## Na4Hg3F13 (P-1)
DFT-r2SCAN results
remark: the magnetic order is undecided
largest atomic moment: 0.33 μB
magnetisation: 0.04 T
lead of parallel spins over the best other order: -4 meV per magnetic atom

## tetragonal BiFeO3
r²SCAN+U results
largest atomic moment: 3.73 μB
magnetisation: 0.00 T
lead of parallel spins over the best other order: -139 meV per magnetic atom
measured: BiFeO3 (R3c): saturation magnetisation = 0.03213 T (298 K, weak ferromagnetism of thin film, fields up to 10 kOe, VSM); BiFeO3 (rhombohedrally distorted perovskite, R3c): ordered moment = 4.11 μB (single crystal, for Fe)

## monoclinic Li5Ni8Al5O18 (C2/m, monoclinic)
r²SCAN+U results
largest atomic moment: 1.65 μB
magnetisation: 0.00 T
lead of parallel spins over the best other order: -114 meV per magnetic atom

## cubic MnNiBe2 (F-43m, cubic)
DFT-r2SCAN results
largest atomic moment: 2.86 μB
magnetisation: 0.92 T
size of the spin polarisation at Fermi level: 6 %
lead of parallel spins over the best other order: 95 meV per magnetic atom

## tetragonal MnNi2Pd (P4/mmm, tetragonal)
DFT-r2SCAN results
largest atomic moment: 3.79 μB
magnetisation: 1.28 T
size of the spin polarisation at Fermi level: 40 %
lead of parallel spins over the best other order: 111.1 meV per magnetic atom

## Cu2V2O7 (Fdd2)
DFT-r2SCAN results
largest atomic moment: 0.65 μB
magnetisation: 0.00 T
lead of parallel spins over the best other order: -10 meV per magnetic atom
measured: ordered moment = 0.93 μB (for Cu, neutron diffraction)

## orthorhombic Ba2FeAs2 (Ibam, orthorhombic)
r²SCAN+rVV10 results
remark: the magnetic order is undecided
largest atomic moment: 3.21 μB
magnetisation: 0.00 T
size of the spin polarisation at Fermi level: 0.0 %
lead of parallel spins over the best other order: -3 meV per magnetic atom

## trigonal RbVWBr6 (P3m1, trigonal)
DFT-r2SCAN results
largest atomic moment: 2.38 μB
magnetisation: 0.00 T